How well do first-principles methods describe Ho3CrB7 (Cmcm)?

Volume: calculated: DFT (r2SCAN) 11.41 Å³/atom; DFT-PBE 11.42 Å³/atom | measured: 11.37 Å³/atom (diffraction)